DFT results

We ran PBE0@PBE on an ultrathin sheet of ordered W0.5Mo0.5S1.5Te0.5 (Pm, monoclinic) (2 layers) and found that its calculated direct gap Eg,dir is 1.881 eV. We ran GGA-PBE on a neutral vacancy on the nitrogen sublattice (site 1 of 4) in alpha-Si3N4 (P31c, trigonal) (28-atom cell) and found that its total spin magnetic moment of the cell is 1 μ_B and its largest local magnetic moment (spin contribution) is 0.093 μ_B. We ran GGA-PBE on FeNiB2 (Pmc2_1, orthorhombic) and found that its a-axis length is 3.052 angstrom, its lattice parameter b is 3.936 angstrom and its c-axis length is 5.261 angstrom. We ran GGA-PBE on PbMgSeTe (11-20) (R3m, rhombohedral) (4.3 Å film) and found that its calculated energy band gap is 1.90 eV. We ran GGA-PBEsol on lautite (CuAsS) and found that its N(E) within ~0.4 eV of EF is 0.106 states/eV per atom. We ran LDA on a sheet of Sn2Ge2SSe3 (Pm) (2 layers) (remark: doubtful) and found that its conduction band minimum below the vacuum level is 4.38 eV. When a neutral As vacancy (site 6 of 6) in InAl5As6 (P1) (24-atom cell, from the pure elements) is calculated with r²SCAN, the formation energy E_f is 4.26 eV. We ran PBE+D3 on In2AlGaZn2O8 (R3m) (remark: doubtful: it includes the strain energy of another functional's geometry) and found that its ΔH_mix relative to InGaZnO4 (R3m) and InAlZnO4 (R3m) is 2.181 meV atom⁻¹. We ran SevenNet-0 (machine-learned potential) on LiNbO3-type LiOsO3 and found that its enthalpy of formation is -1.36 eV atom⁻¹. We ran r²SCAN on the (001) surface of ε-FeSi (P213) (11.1 Å film) and found that its largest local magnetic moment (spin contribution) is 2.508 μ_B. When the (100) surface of Ge4Si (C2/m) (11.6 Å film, hydrogen-capped) is calculated with GGA-PBE, the z_max − z_min of the non-H nuclei in the slab is 10.44 angstrom and the shortest distance between non-H atoms is 2.367 angstrom. We ran LDA on ScAl3O6 (Cm) and found that its enthalpy of formation is -3.40 eV atom⁻¹. We ran GGA-PBE on ZrSiC2 (11-20) (R3m, rhombohedral) (8.2 Å film) and found that its valence band maximum below the vacuum level is 3.35 eV. We ran rev-vdW-DF2 on an ultrathin sheet of SnSTe (P3m1, trigonal) (1 layer) and found that its enthalpy of formation is -0.13 eV atom⁻¹. When the (100) surface of Ga2AlP3 (Imm2) (5.8 Å film) is calculated with SCAN, the valence band maximum below the vacuum level is 5.77 eV. We ran r²SCAN on a neutral vacancy on the tantalum sublattice in a sheet of TaWSe4 (36-atom cell, from the pure elements) and found that its formation energy E_f is 5.62 eV. We ran r2SCAN+SOC on W5Mo (010) (Cmmm, orthorhombic) (9.0 Å film) and found that its N(E) within ~0.2 eV of EF is 0.633 states/eV per atom. When CuSnO2 (P4mm, tetragonal) is calculated with rev-vdW-DF2, the a-axis length is 3.850 angstrom, the c-axis length is 4.188 angstrom, the density is 5.733 g/cm^3, the mean nearest-neighbor separation is 2.032 angstrom and the avg. interlayer spacing is 4.188 angstrom. We ran GGA-PBEsol on the (010) surface of MnFeCo2 (Immm) (4.1 Å film) and found that its electron work function is 4.58 eV. We ran PBE+D3(BJ) on a neutral vacancy on the sulfur sublattice in NbSSe (P-6m2, hexagonal) (24-atom cell, from the pure elements) and found that its formation energy E_f is 2.83 eV. In experiments on HfGeTe4 (Cmc21), the volume is 29.03 Å³/atom (290 K, diffraction). We ran PET-MAD-S 1.6 (machine-learned potential) on HfGeTe4 (Cmc2_1, orthorhombic) and found that its V/N is 30.8 A^3/atom. We ran SCAN on ordered Sn0.5Ge0.25Si0.25O2 (100) (Cmm2, orthorhombic) (9.6 Å film) and found that its calculated direct gap Eg,dir is 1.351 eV. When a zirconium-for-niobium substitution in D022 NbAl3 (1 in 9) is calculated with MACE-MPA-0 (machine-learned potential), the substitutional energy is -0.10 eV. When a neutral vacancy on the tellurium sublattice in ordered HfS0.5SeTe0.5 (P3m1, trigonal) (under +1.2% of biaxial strain in the (0001) plane (on the ordered crystal's own axes), 24-atom cell, from the pure elements) is calculated with PBE+D3(BJ), the formation energy E_f is 3.13 eV.